Compound	Space group	Case	Functional	Remark	Result	experiment
hafnium titanium nitride (HfTiN)	Cmmm	-1% uniaxial strain along [100]	PBEsol	-	V/N 13.4 Å3/atom	-
CuPt-ordered GaAlAs2	R3m	at 1.5 GPa	GFN1-xTB (tight binding)	-	frequency of the lowest Γ-point optical mode (negative values denote imaginary frequencies) 40.06 1/cm	-
Na2NBr	P-6m2	-	LDA	-	V/N 19.2 Å3/atom	-
Zr6AlSiC4	P-6m2	-	PET-OMat-S (machine-learned potential)	-	G_Hill 101.8 GPa; modulus of elasticity (Hill average) 248.9 GPa; stiffness matrix element C11 290.2 GPa; stiffness matrix element C12 84.52 GPa; stiffness matrix element C13 80.98 GPa; stiffness matrix element C33 274.2 GPa	-
BiGaSb2Te6	R3m	on the lattice of BiInSb2Te6	LDA	-	DOS within ~0.2 eV of EF 0.182 states/eV per atom	-
GeSi5N8	I-4	-	PET-MAD-S 1.6 (machine-learned potential)	-	formation enthalpy -1.03 eV per atom	-
cubic SrMnO3	-	-	LDA	not the ground state	net magnetic moment μ 0.60 Bohr magnetons per atom	-
Cd5S3Se2	Cm	+3% biaxial strain in the (001) plane	PBE	-	first-shell Cd bond distance (max.) 2.714 Å; εzz (z normal to the (001) plane) -3.667 %	-
CuCo3Cr4O12	R3	-	PBE+U	-	largest on-site spin moment 2.850 μ_B	-
PbSiCSn	P3m1	-	PBE	-	formation enthalpy 0.12 eV per atom	-
Mg2MnP2O8	P2_1/c	-	PBE+U	-	formation enthalpy -2.91 eV per atom	-
tantalum niobium molybdenum carbide (TaNb2MoC3)	R3m	-	PBEsol	-	DOS within ~0.2 eV of EF 0.221 states/eV per atom	-
intermetallic HfNi2	Fd-3m	on the lattice of HfW2	PBE	-	net magnetic moment μ 0.00 Bohr magnetons per atom	-
WGeO4	Pnna	+1% biaxial strain in the (010) plane	mBJ	-	CBM effective mass 1.43 m0	-
wurtzite CuCl	-	+2% uniaxial strain along [1-100], other dimensions held	HSE06	-	calculated bandgap 2.35 eV	unstrained CuCl (F-43m): band gap = 3.4 eV
silver vanadium aluminum oxide (Ag4VAl3O8)	R-3m	-	PBE+U	-	largest on-site spin moment 1.880 μ_B	-